crystal	symmetry	case	method	remark	result	measured
tetragonal La2PoTe	P4/mmm	-	TM	-	mean atomic volume 34.4 Å³ per atom	-
rhombohedral In5NAs3Sb	R3m	-	DFT-PBEsol	-	mean atomic volume 26.6 Å³ per atom	-
monoclinic CaAlSiN3(100) slab	P21	t_film = 9.8 Å	N12-SX	-	theoretical lowest direct bandgap 3.290 eV	bulk CaAlSiN3 (alloy, Cmc21): band gap = 5.0 eV
Ba3Ge2Si2	Immm	-	HISS	-	density of states within about 0.4 eV of the Fermi energy 0.418 states/eV per atom	-
tetragonal Sr2SnSb2	P4/mbm	-	PET-OMAD-S (machine-learned potential)	-	lowest Γ-point phonon frequency excluding acoustic modes (imaginary reported as negative) 44.93 1/cm	-
BaCaCuBiO5	P4mm	neutral Ca-on-Ba antisite, 36-atom cell	DFT-HSE06	doubtful	spin polarization near EF -33.35 %	-
beta-Al2TiO5	-	Ru dopant on a Ti site, sublattice concentration 1/6	HLE17	-	total magnetization of the cell 2 μ_B; largest single-site spin moment (m_max) 1.545 μ_B	-
Ta2VW3	P4/mmm	(110) surface, 6.7 Å film	DFT-PBEsol	-	density of states within about 0.2 eV of the Fermi energy 1.036 states/eV per atom	-
orthorhombic Pb3CdS4(100) slab	Imm2	t_film = 10.1 Å	SG4	-	electron affinity 3.99 eV	-
tetragonal YRh4Si2	P42/mnm	neutral Rh-on-Si antisite, 28-atom simulation cell	r2SCAN+SOC	-	density of states within about 0.4 eV of the Fermi energy 0.649 states/eV per atom	-
Sr2PbO4-type Cd2SnO4	-	Cu dopant on a Sn site, sublattice concentration 1/4	PBEsol+DMFT	-	highest long-lived on-site d-electron moment in the paramagnetic (PM) phase 0.326 μ_B; instantaneous d-shell moment (maximum over sites) 0.959 μ_B	-
monoclinic Fe2Co3Ni2(100) slab	C2/m	t_film = 3.8 Å	DFT-PBEsol	-	surface formation energy 2.93 J/m2	-